wurtzite indium mononitride, (112̄0)-oriented surface, 7.1 Å thick by DFT-PBEsol → theoretical minimum vertical band gap 0.672 eV [expt.: bulk InN (P63mc): band gap = 0.7 eV (approximate)]
ordered Na₀.₅Li₀.₅S in C2/m, (010)-oriented surface, 11.4 Å thick by DFT-PBE → theoretical minimum vertical band gap 1.417 eV
Cd₂HgF₆ in Immm by GLLB-SC → theoretical minimum vertical band gap 4.648 eV
GeSi₅ in I4̄m2, (100)-oriented surface, 7.8-Å-thick slab passivated with hydrogen by DFT-PBEsol → theoretical minimum vertical band gap 1.083 eV
Bi₂Sb₂SeTe₅ in C2/m, isolated sheet, 1L nanosheet by r2SCAN+D3(BJ) → theoretical minimum vertical band gap 1.168 eV
alpha-PbO2-type SnO2 in Pbcn, (001) surface, 7.9 Å film by LAK → theoretical minimum vertical band gap 1.172 eV [expt.: SnO2 (Pbcn): band gap = 3.74 eV (film, optical transmission)]
NaMgAs in P4/nmm, (100)-oriented surface, 10.9 Å thick by rev-vdW-DF2 → theoretical minimum vertical band gap 0.785 eV
Bi3SbSe3Te3 in Pm by PBE0@PBE → theoretical minimum vertical band gap 1.258 eV
In₄AlP₃As₂ in R3m, (112̄0)-oriented surface, 6.2 Å thick by DFT-PBE → theoretical minimum vertical band gap 0.653 eV
ordered InSe₀.₅S₀.₅ in R3m, isolated sheet, 4 layers thick by PBE+D3(BJ) → theoretical minimum vertical band gap 0.793 eV
MoSeTe in P3̄m1 by RPBE → theoretical minimum vertical band gap 1.239 eV
ordered Sb₂Se₁.₅Te₁.₅ in C2/m by PBE0@PBE (remark: doubtful: the gap is so narrow that the bands may be crossed or inverted) → theoretical minimum vertical band gap 0.095 eV
MgCdHg₃S₅ in Imm2, (100)-oriented surface, 8.3 Å thick by DFT-r2SCAN → theoretical minimum vertical band gap 1.433 eV
ordered Sn₀.₅Ge₀.₅Se in Pmc2₁, isolated sheet, 1L nanosheet by HSE06@PBE → theoretical minimum vertical band gap 1.585 eV
Li5Cl3Br2 in R-3m by DFT-HSE06 → theoretical minimum vertical band gap 6.741 eV
Mg₂ZnO₃ in P3̄m1 by PBE+D3 → theoretical minimum vertical band gap 3.094 eV
In₂AlPAs₂ in Cm by LAK (remark: doubtful: the result may owe much to the strain of another method's geometry) → theoretical minimum vertical band gap 1.887 eV
CdHgSeTe in R3m, (11-20) surface, 4.5 Å film by DFT-r2SCAN → theoretical minimum vertical band gap 1.802 eV
Ca₂OsH₆ in Fm3̄m by PBE0@PBE → theoretical minimum vertical band gap 4.861 eV
KLaTi₂O₆ in I4̄2m, (100)-oriented surface, 5.5 Å thick by DFT-PBE → theoretical minimum vertical band gap 3.177 eV
monoclinic GaAlO₃ by HSE06@PBE → theoretical minimum vertical band gap 5.059 eV [expt.: GaAlO3 (alloy, R-3c): band gap = 6.45 eV (film, XPS energy-loss onset)]
Zn2SSe in R3m by DFT-PBE → theoretical minimum vertical band gap 1.345 eV
lanthanum orthoantimonate in Pbcn, (010)-oriented surface, 6.5 Å thick by DFT-PBE → theoretical minimum vertical band gap 2.620 eV
trisilicon tetranitride, (0001)-oriented slab, thickness ≈ 7 Å, P substituted for the outermost N by DFT (LDA) → theoretical minimum vertical band gap 1.732 eV